orthorhombic HfSn$_2$GeO$_8$ (space group Imm2) by LAK (remark: doubtful: it includes the strain energy of another functional's geometry) => energy of formation -2.42 eV/atom
tetragonal La$_2$PtGa (space group P4/mmm) by DFT-r2SCAN => volume 25.7 Å³/atom
monoclinic SnGe$_3$S$_4$ (space group Pm), (001) in-plane biaxial strain of +2.4%, no out-of-plane cell relaxation by DFT-HSE06 => theoretical smallest direct gap 2.024 eV; vs measured: Ge0.75Sn0.25S (Pnma): smallest direct gap 1.43 eV (nanostructure, diffuse reflectance)
triclinic SiAsS (space group P$\bar{1}$), uniaxial strain ε = +1.2% along [100] by rVV10 (remark: without LO-TO splitting) => top optical phonon 500 cm-1